We ran DFT-HSE06 on Co2CrS4 (P-42m, No. 111) (remark: doubtful) and found that its largest local spin magnetic moment μ_spin is 2.280 μB.
When α-oxygen (under an applied pressure of 6 GPa) is calculated with r²SCAN+D3(BJ)+SOC, the largest local spin magnetic moment μ_spin is 0.831 μB and the max. abs. orbital moment on a single atom is 0.001 μB.
We ran r²SCAN+rVV10 on FeNbO4 (iron(III) niobate) (F222, No. 22) and found that its largest local spin magnetic moment μ_spin is 3.939 μB.
Measurements on CuCrO2 (R-3m) find an ordered moment of 2.8 μB (single crystal, for Cr, 5 K, neutron diffraction). We ran DFT-r2SCAN on CuCrO2 (cuprous chromite) (Cmcm, No. 63) and found that its largest local spin magnetic moment μ_spin is 2.555 μB.
We ran DFT-PBEsol on BaMnWO6 (P312) (-2% uniaxial strain along [11-20]) and found that its largest local spin magnetic moment μ_spin is 2.509 μB, its energy relative to the unstrained structure is 2.380 meV atom⁻¹ and its tension-positive uniaxial stress is -2.624 GPa.
We ran DFT-r2SCAN on F6PdRu (R-3, No. 148) ((0001)-plane biaxial strain: +1%, cell clamped out of plane) and found that its largest local spin magnetic moment μ_spin is 1.408 μB and its avg. in-plane stress (+ = tension) is 0.711 GPa.
When Cl2F2KV (P4/mmm, No. 123) is calculated with HSE03, the largest local spin magnetic moment μ_spin is 1.646 μB.
When AgAlNi2O4 (I-42m, No. 121) is calculated with PBEsol+U, the largest local spin magnetic moment μ_spin is 1.634 μB.